First-principles data

Within phonons at Γ and the response to a field (r²SCAN+rVV10), CaSnF$_4$ (#123) is found to have a polar phonon's effective energy of 43 meV. Within isotropic Eliashberg theory in r²SCAN, Sc$_6$GeSe$_5$ (#12) is found to have a superconducting temperature by isotropic Eliashberg theory of 0.2 K. KAg$_3$Zn$_2$ (#63) was studied in r²SCAN, with independent particles, where its film's extinction coefficient k at 193 nm equals 1.20 and its film's refractive index n at 193 nm equals 0.86. In$_2$S$_3$ (#166) was studied in HSE06+D3, where its volume equals 21.4 Å³ per atom. As measured, In2S3 (R-3c) has a volume of 21.83 Å³/atom (diffraction). InGeSe (#166) (start: HSE06) was studied in G₀W₀@HSE06 with spin-orbit coupling, where its margin of the class by G0W0 equals 0.80 eV and its inversion energy by G0W0 (negative if inverted) equals 0.80 eV. AgAuO2 (C2/m) was studied in r2SCAN, where its bulk modulus equals 60 GPa. Within HSE06, Ba4Ag4Si2Te9 (Pbam) is found to have a calculated least direct gap of 1.39 eV and a calculated band gap with spin-orbit coupling of 0.95 eV. Within r²SCAN, for the best-conducting or the mean polarisation, La$_3$Mg$_4$Si$_4$ (#71) (remark: above a zero of ε1 at 0.38 eV that is too damped to count) is found to have an energy of the lowest plasmon for the best-conducting or the mean polarisation of 13.21 eV. Within r²SCANh, Bi(N3)3 (P-1) is found to have a formation energy of 0.63 eV per atom. LaGeBi (#63) was studied in r²SCAN+rVV10, where its shear modulus equals 41 GPa and its Young's modulus equals 101 GPa. Within PBEsol, Y$_2$Co$_2$Zn (#71) (wavelength: 555, thickness: 200) is found to have a least plasma energy over polarisations of 2.55 eV, a ratio of the second-greatest to the greatest of the three principal plasma energies of 0.99, a reflectance at 555 nm of 58 %, a plasmonic quality −ε1/ε2 at 555 nm of 0.13, a lightness L* of 81 and a redness a* of 1. The (100) surface of LaAu3In4 (P4/mmm) was studied in PBEsol, where its surface energy equals 0.87 J/m². Ti$_5$GaSb$_3$ (#193) was studied in r2SCAN, where its magnetic moment equals 0.00 μB per atom. Within r2SCAN, ScSi$_2$ (#65) is found to have a calculated band gap of 0.00 eV. Within Boltzmann equation in r²SCAN+rVV10, with Li's mass set to 64, LiAlTe$_2$ (#122) (temperature: 300, mass of: Li, mass: 64.0) is found to have a mean lattice thermal conductivity at 300 K by the Boltzmann equation in r2SCAN, with one element's mass changed of 3.64 W/(m K), a lattice thermal conductivity in its best direction at 300 K by the Boltzmann equation in r2SCAN, with one element's mass changed of 4.08 W/(m K), a lattice thermal conductivity in its worst direction at 300 K by the Boltzmann equation in r2SCAN, with one element's mass changed of 3.42 W/(m K), a ratio of the best direction's lattice thermal conductivity to the worst's at 300 K by the Boltzmann equation in r2SCAN, with one element's mass changed of 1.19, a mean lattice thermal conductivity with one isotope of each element at 300 K by the Boltzmann equation in r2SCAN, with one element's mass changed of 3.71 W/(m K) and a mean width of the phonons, as a share of their frequency, at 300 K by the Boltzmann equation in r2SCAN, with one element's mass changed of 1.16 %. wurtzite-kesterite Ag$_2$ZnSiS$_4$ was studied in r2SCAN, where its formation energy equals -0.62 eV per atom. BiCdO$_3$ (#146) was studied in HSE06, where its calculated least direct gap equals 2.37 eV. NiPt$_2$ (210) (#62) was studied in r2SCAN, where its surface energy equals 1.72 J/m². Within r²SCAN+rVV10, V$_3$MoO$_6$ (#146) is found to have a shear modulus of 87 GPa and a Young's modulus of 231 GPa. Within PBEsol, Hf$_4$PdCu (010) (#65) is found to have a surface energy of 1.93 J/m². Li$_3$CrV$_2$O$_6$ (#12) was studied in Boltzmann equation in the hybrid HSE06, where its share of the lattice thermal conductivity that is tunnelling between modes at 300 K by the Boltzmann equation in HSE06 equals 7.04 % and its mean width of the phonons, as a share of their frequency, at 300 K by the Boltzmann equation in HSE06 equals 2.51 %. Within HSE06, Mg$_3$GeO$_5$ (#186) is found to have a calculated least direct gap of 3.00 eV. Within r2SCAN, La$_2$GeSi$_2$ (#63) is found to have a density of 5.67 g/cm³, an energy above competing phases of 30 meV/atom, a cohesive energy of 5.00 eV/atom and a states at Fermi level of 0.51 per eV per atom. Na2Mg3F8 (C2/m) was studied in BSE on r²SCAN, where its linear dichroism of the F K edge equals 0.70 Mb and its depth of the F K edge's first peak under the conduction band by the Bethe-Salpeter equation equals 0.8 eV.